crystal, space group, case, theory, remark, atomic volume [Å3/atom], measured
CuVO3, #204, +1.6% (111) biaxial strain, DFT-PBEsol, -, 9.5, -
V2AlC MAX phase, P63/mmc, -0.8% biaxial strain in the (11-20) plane, PET-MAD-S 1.6 (machine-learned potential), -, 11.7, -
Sc3Li4Si4, #71, -, DFT-PBEsol, -, 15.8, -
Rh4AuIn3, #123, -, DFT-PBEsol, -, 16.0, -
rocksalt yttrium arsenide, -, -, DFT-PBEsol, doubtful, 23.8, volume = 24.21 Å³/atom (diffraction)
cubic magnesium germanide, -, uniaxial [001] strain of +2%, DFT-HSE06, -, 21.8, -
Sc4TiMnCo6, #164, -, PET-OMat-S (machine-learned potential), -, 14.1, -
15R-zinc sulfide, -, +3% (0001) biaxial strain, DFT (LDA), -, 19.7, "unstrained ZnS (15-layer polytype, R3m): volume = 19.85 Å³/atom (diffraction)"
VReSe4, #8, pressure: 2 GPa, r2SCAN+rVV10, -, 19.5, -
NpGa3, #221, -, SevenNet-l3i5 (machine-learned potential), -, 19.5, -
AgScInAl, #47, -, DFT-PBEsol, -, 18.9, -
C6H9BF3NO, #14, -, optPBE-vdW, doubtful: the cell isn't fully relaxed, 9.2, "volume = 9.22 Å³/atom (98 K, diffraction)"